First-principles data

r²SCAN run on perovskite RhScO3 finished: cell volume per atom = 10.4 Å³/atom
r²SCAN run on Sn7Sc3 in Cmmm, No. 65 finished: cell volume per atom = 23.7 Å³/atom
r²SCAN run on tetragonal palladium difluoride finished: cell volume per atom = 14.0 Å³/atom; vs experimental value: volume = 13.87 Å³/atom (diffraction)
r²SCAN run on Sr2Ga2O5 in Pbam finished: cell volume per atom = 12.8 Å³/atom
r²SCAN+rVV10 run on RhV6Si in Pm-3, No. 200 finished: cell volume per atom = 13.0 Å³/atom
r²SCAN+rVV10 run on CuZr2Sb3 in P2_1/m, No. 11 finished: cell volume per atom = 22.3 Å³/atom; vs experimental value: CuZr2Sb3 (P-4m2): volume = 22.51 Å³/atom (diffraction)
optB86b-vdW run on K2CdC2O6 in R-3m, No. 166 finished: cell volume per atom = 13.3 Å³/atom
r²SCAN run on Nd4Au2O9 in Pbcn, no spin finished: cell volume per atom = 14.7 Å³/atom; vs experimental value: Nd4Au2O9 (Pbcn): volume = 14.54 Å³/atom (diffraction)
r²SCAN+U run on Ba2U2O7 in Imma finished: cell volume per atom = 17.4 Å³/atom
r²SCAN run on In2Ho in Cmmm, No. 65 finished: cell volume per atom = 24.8 Å³/atom
r²SCAN run on IrAsS in Pca2_1, No. 29 finished: cell volume per atom = 16.4 Å³/atom
r²SCAN+rVV10 run on Dy2Ni2In in P4/mbm finished: cell volume per atom = 19.2 Å³/atom
HSE06 run on BiMg3Sb in P2_1/m, No. 11 finished: cell volume per atom = 26.9 Å³/atom
r²SCAN run on InCu2Sc2 in P4/mbm, No. 127 finished: cell volume per atom = 17.9 Å³/atom
r²SCAN run on Tl2SnTe3 in Pnma finished: cell volume per atom = 35.4 Å³/atom
r²SCAN+rVV10 run on ordered MoTe1.5Se0.5 in P3m1, No. 156 finished: cell volume per atom = 24.3 Å³/atom